First-principles data

compound, space group, case, theory, remark, result, lab value
Ga3P2As, Cc, -3% biaxial strain in the (001) plane, PET-OMat-S (machine-learned potential), -, volume 20.8 Å³/atom, -
tetragonal CuIn3, #123, -, DFT (PBE), -, volume 22.5 Å³/atom, -
tetragonal SrHfN2, #129, at 20 GPa, DFT (PBEsol), -, lattice constant a 3.851 Å; lattice constant c 7.758 Å; density 8.492 g/cm³; mean distance to the nearest neighbour 2.075 Å; mean distance from the Hf site to its 5 nearest neighbours 2.042 Å, -
tetragonal GaBSb2, #115, -, DFT (r2SCAN), -, energy of formation 0.20 eV/atom, -
hexagonal actinium nitride, #186, -, DFT (LDA), -, volume 23.7 Å³/atom, -
rhombohedral BiAlO3, #160, -, WC, doubtful: it includes the strain energy of another functional's geometry, energy of formation -1.84 eV/atom, -
AgAl3, Cmmm, -, DFT (PBE), -, density of states within about 0.2 eV of the Fermi level 0.341 states/eV per atom; mean Fermi velocity 10.54 10⁵ m/s, -
rhombohedral Li4Au2CdSn, #160, -, DFT (PBEsol), -, density of states within about 0.2 eV of the Fermi level 0.242 states/eV per atom, -
lanarkite-type dilead molybdate, -, "ε = +2% along [010], all other strain components zero", DFT (PBE), doubtful, mean electron mass 1.12 m_e, -
tetragonal copper dialuminide, #139, -, DFT (LDA), -, volume 13.9 Å³/atom, CuAl2 (I4/mcm): volume 14.96 Å³/atom (diffraction)
monoclinic Ga2Al2SbAs3, #8, ε_biax = +2.25% in the (010) plane, DFT (PBE), -, longest distance from Ga to its first shell of neighbours 2.685 Å; strain normal to the (010) plane -1.087 %, -
monoclinic TaNbO5, #6, uniaxial strain ε = -1% along [001], HSEsol, -, calculated smallest direct gap 4.075 eV, -
PbHfNP, -, sheet, DFT (PBEsol), -, calculated band gap 0.00 eV, -
tetragonal KBi2TaO6, #99, -, MACE-MPA-0 (machine-learned potential), without LO-TO splitting, top optical phonon 638 cm-1, -
monoclinic Sc2InGaN4, #10, -, DFT (PBEsol), -, static permittivity 64.7, -
Bi3AlN4, P-43m, -, revPBE, -, lowest optical phonon at the zone centre (negative if imaginary) -38.36 cm⁻¹, -